When VMnB4 (Pmmm) (+1.2% biaxial strain in the (100) plane) is calculated with MACE-MPA-0 (machine-learned potential), the atomic volume is 7.7 Å3/atom.

We ran rVV10 on PbMgS2 (P-6m2, hexagonal) and found that its calculated density is 4.109 g/cc, its mean NN distance is 2.556 Å, its a-axis length is 4.103 Å, its unit-cell parameter c is 16.39 Å and its average nearest-neighbor distance at the 3-coordinate Mg site is 2.384 Å.

We ran GW (G₀W₀@PBE) on PbBrI (P3m1) (+1.6% biaxial strain in the (0001) plane, other dimensions held) and found that its calculated bandgap energy is 3.41 eV.

We ran r²SCAN on LiAgCO3 (Pm) (remark: doubtful: it includes the strain energy of another functional's geometry) and found that its E_form is -1.37 eV per atom.

When Ga4NAs3 (Cmmm, orthorhombic) is calculated with PET-OMAD-S (machine-learned potential) (remark: doubtful: it relaxed to a cell whose proportions differ from the given one's by over 8%), the E_form is 0.13 eV per atom.

When PtNiGe2 (Pmc21) is calculated with revTPSS (remark: doubtful: it includes the strain energy of another functional's geometry), the E_form is -0.44 eV per atom.

We ran CHGNet 0.3.0 (machine-learned potential) on BiFeO3 (R3c) (at 5 GPa) and found that its G_Hill is 44.00 GPa, its E_VRH is 115.4 GPa, its polycrystalline Poisson's ratio ν (Hill average) is 0.312, its aggregate compressional wave velocity VP is 4.329 km/s, its transverse acoustic velocity vT in polycrystalline form is 2.265 km/s and its Debye characteristic temperature from elastic data is 328.4 K.

When KLi7Ni2O6 (C2/m, monoclinic) is calculated with PBE+U, the net magnetization is 0.00 μB/atom.

We ran mBJ on Ga3PAsSb (P3m1) and found that its calculated smallest valence-to-conduction band gap at the same k-point is 0.461 eV.

When C40 VSi2 is calculated with GGA-PBEsol, the atomic volume is 12.5 Å3/atom. As measured, VSi2 (P6222) has a volume of 12.82 Å³/atom (diffraction).

We ran GGA-PBE on Ca2TiPbO6 (P4/mmm, tetragonal) (lattice fixed to that of Sr2TiPbO6) (remark: doubtful: the gap is so narrow that the bands may be crossed or inverted) and found that its calculated smallest valence-to-conduction band gap at the same k-point is 0.793 eV.

When CsInCl2 (Cmcm, orthorhombic) is calculated with GGA-PBE, the calculated bandgap energy is 1.65 eV.

We ran LDA on ScGa2AlS6 (R3, rhombohedral) and found that its calculated smallest valence-to-conduction band gap at the same k-point is 1.550 eV.

We ran rev-vdW-DF2 on GeSi3C3Sn (P3m1, trigonal) (under 6 GPa) and found that its volume change is -6.027 %.

When NiO (R-3m, rhombohedral) is calculated with PBEsol+U, the calculated bandgap energy is 3.24 eV. As measured, NiO (R-3m) has a band gap of 4.0 eV (powder, O K-edge x-ray emission and absorption).

We ran PBE0 on Sb2S3 (Pnma, orthorhombic) (under uniaxial strain of -1.5% in the [010] direction) and found that its calculated bandgap energy is 2.41 eV. As measured, unstrained Sb2S3 (orthorhombic, Pnma) has a band gap of 1.7 eV (300 K).